Calculated properties

| compound | space group | case | method | remark | theoretical E_gap [eV] | measured |
|---|---|---|---|---|---|---|
| InY4N5 | Immm | on the lattice of Sc4InN5 | DFT-LDA | - | 0.25 | - |
| MnCdTe2 | R3m | at 1.5 GPa | DFT (PBE) | doubtful: the gap is so narrow that the bands may be crossed or inverted | 0.07 | MnCdTe2 (alloy, F-43m) at ambient pressure: band gap 2.1 eV (293 K, optical absorption edge) |
| Mg2SiGeO6 | R3 | - | B3LYP+D3(BJ) | - | 6.57 | - |
| Zr3GeO8 | Cmmm | on the lattice of Sn3GeO8 | DFT (PBE) | - | 2.40 | - |